Calculated properties

PBEsol run on tetragonal RuNiAl2 (P4/mmm), neutral missing Ru atom, 32-atom cell finished: density of states within about 0.4 eV of the Fermi energy = 0.418 states/eV per atom
PBEsol run on orthorhombic sodium chromate (Cmcm) finished: formation enthalpy = -1.98 eV per atom; vs experimental value: formation enthalpy = -1342 kJ/mol (298 K, Barin's thermochemical tables)
PBE+D3(BJ) run on 3R-niobium diselenide, sheet, 4 layers finished: E_vac − EF = 5.58 eV; vs experimental value: NbSe2 (P63/mmc): work function = 5.9 eV
MACE-MPA-0+D3(BJ) (machine-learned potential) run on triclinic Sn4S7O (P1) finished: B0 = 72 GPa
PBE run on B2 PdAl finished: density of states within about 0.2 eV of the Fermi energy = 0.321 states/eV per atom, ⟨vF⟩ = 10.44 10⁵ m/s
PBE+D2 run on AgCu2Sn (Amm2), As substituting for Sn (site 2 of 2), 25% As finished: density of states within about 0.4 eV of the Fermi energy = 0.275 states/eV per atom
PBEsol run on orthorhombic TiTaAl4 (Amm2), neutral missing Al atom (site 2 of 4), 36-atom cell, from the pure elements finished: energy of formation = 1.71 eV
PBE+D3(BJ) run on SnSSe (P-3m1), sheet, 2 layers finished: calculated min. direct gap = 1.254 eV
PBE+D3 run on trigonal ordered GaP0.5As0.5 (P3m1) finished: calculated largest spacing between adjacent energy levels near the Fermi level = 0.779 eV, calculated energy gap between occupied and unoccupied states = 0.779 eV; vs experimental value: GaP0.5As0.5 (alloy, F-43m): band gap = 2.05 eV
r2SCAN run on tetragonal KInTe2 (I4/mcm) finished: unit-cell edge length a = 8.734 Å, c = 7.391 Å, mass density = 4.819 g/cm³, average nearest-neighbor distance ⟨dNN⟩ = 3.049 Å, average nearest-neighbor distance around K (CN = 10) = 3.715 Å; vs experimental value: a = 8.52, c = 7.39 Å
PBE run on ZrTiSe2Te2, neutral missing Se atom (next to 1 Ti and 2 Zr) in a sheet, 36-atom cell finished: calculated energy gap between occupied and unoccupied states = 0.000 eV
PET-OMAD-S (machine-learned potential) run on rhombohedral Y2ScInN4 (R-3m) finished: atomic volume = 13.0 Å³/atom